DFT results

CaSnF6 (Fm-3m) by vdW-DF-C09 => atomic volume 19.0 Å^3/atom
SeOCl2 (No. 29) by SevenNet-0+D3(BJ) (machine-learned potential) => atomic volume 22.1 Å^3/atom
Sc4AgZn2Al (No. 5) by r2SCAN => atomic volume 19.2 Å^3/atom
NiAgB2F8 (P-3m1) by PBEsol => atomic volume 13.2 Å^3/atom
Ga5N3P2 (No. 160), (0001) plane strained biaxially by +3% by PBEsol => atomic volume 15.2 Å^3/atom
Ag5Pd3Al (No. 44), (010) plane strained biaxially by +2.4% by EAM (force field) => atomic volume 16.5 Å^3/atom
In4AlP4As (No. 160) by r2SCAN => atomic volume 25.1 Å^3/atom
NaBaAgHfS4 (No. 82) by PBEsol => atomic volume 24.9 Å^3/atom
In2Ga3N4Sb (No. 160) by PBEsol => atomic volume 16.0 Å^3/atom
SbB7P6As2 (P3m1) by PBEsol => atomic volume 13.4 Å^3/atom
α-TiCl3 (R-3) by rev-vdW-DF2 => atomic volume 22.4 Å^3/atom; vs experiment: volume 24.04 Å³/atom (diffraction)
BeSn2HgSe4 (No. 10) by PET-OMat-S (machine-learned potential) => atomic volume 24.2 Å^3/atom